Al4PAs2Sb (space group Pm), -1.5% biaxial strain in the (010) plane by DFT-PBEsol => V/N 23 A^3/atom
GeSe, free-standing 2D crystal, biaxially strained in plane by -3% by DFT-PBEsol => strain energy 19.29 meV/atom, mean normal membrane stress (tension positive) -2.690 N/m
2H-SiC, (0001)-plane biaxial strain: +1% by DFT-PBEsol => V/N 11 A^3/atom; vs experiment: unstrained SiC (P63mc): volume = 10.34 Å³/atom (diffraction)
Zn7S4Se3 (space group R3m), (0001)-plane biaxial strain: +1.6% by MACE-MPA-0 (machine-learned potential) => strain energy 4.406 meV/atom, average of the two in-plane principal stresses (tension taken as positive) 1.978 GPa
Zr3HfS4O4 (space group Cmmm) by MACE-MPA-0 (machine-learned potential) => min. optical phonon freq. at Γ (imag. as negative) -34.55 cm^-1
AlN by DFT-PBEsol => V/N 10 A^3/atom; vs experiment: volume = 10.43 Å³/atom (diffraction)
Cu3Ni (space group Pm-3m) by PW91 (remark: doubtful) => density of electronic states g(E) within roughly 0.2 eV on either side of the Fermi level 0.562 states/eV per atom, average vF 4.175 10⁵ m/s
Tl2Cr2As2O7 (space group P1) by PBE+U => heat of formation -1.6 eV atom⁻¹
NbVC2 (space group P4/mmm) by PET-OMAD-S (machine-learned potential) => V/N 10 A^3/atom
ReTaS3Te (space group P3m1) by SevenNet-l3i5 (machine-learned potential) (remark: doubtful: it includes the strain energy of another functional's geometry) => heat of formation -0.4 eV atom⁻¹
Zn3SSe2 (space group Immm) by DFT (LDA) => density of electronic states g(E) within roughly 0.2 eV on either side of the Fermi level 0.314 states/eV per atom
AlRh (space group P-6m2) by AM05 => DOS at the Fermi level 0.719 states/eV per atom, average vF 5.011 10⁵ m/s
Ga2InP3 (space group I-4m2), ε_[100] = -1.2%, uniaxial by DFT-PBEsol => direction-averaged hole mass mh (harmonic mean) 0.188 m_0, strain energy 1.161 meV/atom, axial stress under uniaxial loading (tensile positive) -1.435 GPa
Al3Ti3C5 (space group P6_3/mmc) by DFT-PBEsol => min. optical phonon freq. at Γ (imag. as negative) 74.82 cm^-1
AlInSe3 (space group R3c) by MACE-MPA-0 (machine-learned potential) => modulus of rigidity (Hill average) 21.22 GPa, Young's modulus (Voigt–Reuss–Hill average) 57.09 GPa, elastic tensor component C11 99.11 GPa, elastic tensor component C12 55.87 GPa, elastic tensor component C13 37.50 GPa, elastic tensor component C33 95.02 GPa
SnMgO2 (space group P21/m) by r2SCAN+D3(BJ) => V/N 16 A^3/atom